First-principles data

According to WC, cubic Pt₃Al (ε_biax = -1.6% in the (110) plane) has an average DOS within approximately ±0.2 eV of the Fermi level of 0.647 states/eV per atom and an avg. Fermi velocity vF of 3.884 10⁵ m/s.

According to HISS, orthorhombic Ga1 La3 Mg2 (Cmmm) has an average DOS within approximately ±0.2 eV of the Fermi level of 0.779 states/eV per atom.

At the vdW-DF2 level, WMo4 (C2/m) shows an average DOS within approximately ±0.2 eV of the Fermi level of 0.682 states/eV per atom.

At the DFT-PBEsol level, monoclinic Ga2 In1 N2 Sb1 (Cm) shows an average DOS within approximately ±0.2 eV of the Fermi level of 0.249 states/eV per atom.

At the DFT (LDA) level, hexagonal molybdenum phosphide shows an average DOS within approximately ±0.2 eV of the Fermi level of 0.408 states/eV per atom and an avg. Fermi velocity vF of 6.015 10⁵ m/s.

At the WC level, tetragonal Cr1 Mo2 Ti1 (P4/mmm) shows an average DOS within approximately ±0.2 eV of the Fermi level of 0.769 states/eV per atom and an avg. Fermi velocity vF of 5.172 10⁵ m/s.

At the DFT (r2SCAN) level, tetragonal Rh1 Si6 Sr1 (P4/mmm) shows an average DOS within approximately ±0.2 eV of the Fermi level of 0.160 states/eV per atom.

At the TPSS level, tetragonal C4 Ge1 Pb5 (I4̄m2) (ε_biax = +1% in the (001) plane) shows an average DOS within approximately ±0.2 eV of the Fermi level of 0.139 states/eV per atom.

According to PBEsol+U, MgCuO2 (Cmme) has an average DOS within approximately ±0.2 eV of the Fermi level of 0.248 states/eV per atom.

According to DFT-PBEsol, tetragonal Cu1 Hf1 Ti1 (I4mm) has an average DOS within approximately ±0.2 eV of the Fermi level of 0.606 states/eV per atom, an avg. Fermi velocity vF of 3.379 10⁵ m/s, a Voigt–Reuss–Hill shear modulus of 59.30 GPa, an E_VRH of 154.9 GPa, a C11 of 211.1 GPa and a C12 of 80.13 GPa.

At the DFT (LDA) level, orthorhombic Cu1 Ir1 Sc1 (Cmcm) shows an average DOS within approximately ±0.2 eV of the Fermi level of 0.499 states/eV per atom.

In experiments on Co2 Fe1 Si1 (Fm-3m), the ordered moment is 2.6 μB (L2_1 full Heusler, for Fe, 300 K, XMCD at L2). According to WC, cubic Co2 Fe1 Si1 (Fm3̄m) has an average DOS within approximately ±0.2 eV of the Fermi level of 1.208 states/eV per atom, an avg. Fermi velocity vF of 2.091 10⁵ m/s, a spin polarization near the Fermi level of -68.74 % and a maximum local spin moment of 2.720 Bohr magnetons.

At the r2SCAN+rVV10 level, trigonal Mo1 Se3 Te1 Zr1 (P3m1) ((0001) in-plane biaxial strain of +1%, no out-of-plane cell relaxation) shows an average DOS within approximately ±0.2 eV of the Fermi level of 0.298 states/eV per atom, a strain-induced change in total energy of 1.553 meV per atom and a mean in-plane stress (negative in compression) of 1.095 GPa.

At the WC level, tetragonal Ca1 Ru1 Si2 (P4/mmm) shows an average DOS within approximately ±0.2 eV of the Fermi level of 0.727 states/eV per atom and an avg. Fermi velocity vF of 3.031 10⁵ m/s.

According to AM05, tetragonal Al1 Mo1 Nb1 W1 (P4mm) (using the TiNbMoAl cell parameters) has an average DOS within approximately ±0.2 eV of the Fermi level of 0.946 states/eV per atom and an avg. Fermi velocity vF of 2.838 10⁵ m/s.

According to optB88-vdW, trigonal Mo4 Ta1 W1 (P3̄m1) has an average DOS within approximately ±0.2 eV of the Fermi level of 0.492 states/eV per atom.